At the HSE06 hybrid DFT level, a S-for-P substitution (site 1 of 2) in HfY₅P₆ (C2/m) (1 out of 18) (remark: doubtful: it includes the strain energy of another functional's geometry) shows an energy of substitution of -1.1 eV. At the HISS level, TlYSeTe (R3m) shows a calculated widest gap in the density of states around E_F of 1.679 eV and a calculated electronic gap between occupied and empty levels of 1.679 eV. At the DFT (PBEsol) level, the (010) surface plane of Ba₄GeBr₄ (C2/m) (9.5 Å thin film) shows an E_vac − E_VBM of 2.5 eV. According to HSE06 hybrid DFT, the (100) surface of Ru4NiSi5 (C2/m) (11.7 Å film) has a calculated VBM–CBM gap of 0.0 eV. According to r2SCAN meta-GGA, the (11-20) surface plane of Cr₂SbTe₆ (P-31m) (10.5 Å thin film) (remark: not the ground state) has a magnetic moment per atom of 0.5 μB/atom. At the TM level, a Ta-for-vanadium substitution in Mo₂VS₄ (P-1) (1 out of 4) shows a spin polarization near E_F of -4.51 %, a net magnetic moment of the simulation cell (spin only) of 0.874 μ_B and a maximum local spin moment of 1.785 μ_B. According to GAM, Al₂Ga₂Rh₃ (R-3m) has a density of states within about 0.2 eV of the Fermi energy of 0.491 states/eV per atom. At the MACE-MPA-0 (machine-learned potential) level, a neutral Al vacancy defect (site 8 of 9) in Al₉Cu₂Pt₄ (P3m1) (45-atom supercell, referenced to the pure elements) shows an E_form of 2.0 eV. At the HSE06 hybrid DFT level, a neutral Ag vacancy in MgAgCl3 (R-3) (40-atom cell) shows a calculated widest gap in the density of states around E_F of 4.164 eV, a calculated electronic gap between occupied and empty levels of 0.359 eV, a net magnetic moment of the simulation cell (spin only) of 1 μ_B and a maximum local spin moment of 0.301 μ_B. At the MACE-MPA-0+D3(BJ) (machine-learned potential) level, Zn₃Mg₂S₄Te (R3m) (remark: without LO-TO splitting) shows a top zone-centre optical mode of 367 cm^-1. At the HSE06 hybrid DFT level, palmierite-type Ba3Nb2O8 (R-3m) shows an a-axis lattice constant of 6.096 Å and a unit-cell parameter c of 21.20 Å. Experimentally, it has a = 6.048, c = 21.289 Å (diffraction). At the DFT-LDA level, GaRbF₃ (P-1) (remark: doubtful) shows a hole effective mass (harmonic mean over directions) of 5.209 m_e. According to HSE06 hybrid DFT, BiSc₈SbTe₆ (Fmm2) has a calculated VBM–CBM gap of 0.0 eV. At the DFT (PBEsol) level, Ta5Re6Si (Cmmm) shows a density of states within about 0.4 eV of the Fermi energy of 0.431 states/eV per atom. According to MACE-MPA-0 (machine-learned potential), a Si-for-Al substitution (site 1 of 3) in Al₃GaN₂As₂ (Pm) (1 out of 12) (remark: doubtful: it relaxed to a cell whose proportions differ from the given one's by over 8%) has an energy of substitution of 1.2 eV. According to optB86b-vdW, a Ge-for-P substitution (site 1 of 2) in B₇P₂As₃Sb₂ (R3m) (1 out of 6) (remark: doubtful: it includes the strain energy of another functional's geometry) has an energy of substitution of 1.3 eV. At the DFT-LDA level, GaZnCuS₃ (Cm) shows an electron effective mass m* of 0.12 m_e. According to r2SCAN meta-GGA, the (101) surface plane of Al₅Ni₂Co₃ (P4/mmm) (11.1 Å thin film) has a mean nearest-neighbour distance of 2.429 Å, a z_max − z_min of the slab's atomic positions of 10.42 Å and a separation of the closest pair of atoms of 2.357 Å. According to HSE06 hybrid DFT, the (101) surface of SrRuGa (P4/nmm) (7.5 Å film) (remark: doubtful: it includes the strain energy of another functional's geometry) has a surface energy of 1.1 J m-2. At the HSE06 hybrid DFT level, a Ga-for-Al substitution in Al₂CaB₂O₇ (R32) (1 out of 8) shows an energy of substitution of 3.1 eV. According to HSE03, Si2C (I41/amd) has a density of states within about 0.2 eV of the Fermi energy of 0.110 states/eV per atom. At the DFT (PBEsol) level, a Se-for-S substitution in CoAsS (cobalt sulfarsenide) (Pmn2₁) (1 out of 8) shows a density of states within about 0.4 eV of the Fermi energy of 0.166 states/eV per atom. According to r2SCAN meta-GGA, a neutral Pb vacancy in PbOsO3 (I41/amd) (40-atom cell) has a mean outward displacement of first-shell atoms from the defect site of 0.081 Å and a maximum host-atom displacement of 0.113 Å. At the HSE12s level, the (110) surface plane of CoRuY₂ (Fm-3m) (9.4 Å thin film) (remark: doubtful: it includes the strain energy of another functional's geometry) shows a surface energy of 0.0 J m-2. According to HSE06 hybrid DFT, a Sn-for-Hf substitution in ferroelectric orthorhombic hafnium oxide (1 out of 8) has a calculated widest gap in the density of states around E_F of 5.613 eV and a calculated electronic gap between occupied and empty levels of 5.613 eV. Measurements on undoped HfO2 (phase not stated) find a band gap of 6.0 eV. According to r2SCAN+rVV10, a Ge-for-Si substitution in Ni₂MgSi₂ (I4/mmm) (1 out of 10) has a density of states within about 0.4 eV of the Fermi energy of 0.463 states/eV per atom. At the r2SCAN meta-GGA level, CuPt₃Mn (Cmcm) (remark: not the ground state) shows a heat of formation of -0.4 eV per atom. According to DFT (PBEsol), a neutral Co vacancy defect (site 3 of 4) in Al₂Co₉Nb (P4/mmm) (48-atom host supercell) has a density of states within about 0.4 eV of the Fermi energy of 1.288 states/eV per atom, a spin polarization near E_F of -56.19 %, a net magnetic moment of the simulation cell (spin only) of 35.5 μ_B and a maximum local spin moment of 1.517 μ_B. According to HSE06 hybrid DFT, the (100) surface plane of AgYCaS₃ (P2₁/m) (21.9 Å thin film) has an E_vac − E_VBM of 6.0 eV. According to DFT-LDA, Co₃Ir₆ScZr₂ (C2/m) has a density of states within about 0.4 eV of the Fermi energy of 1.223 states/eV per atom, a spin polarization near E_F of -15.95 % and a maximum local spin moment of 0.480 μ_B. At the OFR2 level, AlY₂ (Pnma) shows a density of states within about 0.4 eV of the Fermi energy of 0.895 states/eV per atom. According to DFT (PBEsol), Cd3Hg2STe4 (P1) (remark: doubtful: it relaxed to a cell whose proportions differ from the given one's by over 8%) has a mean atomic volume of 32 A^3/atom.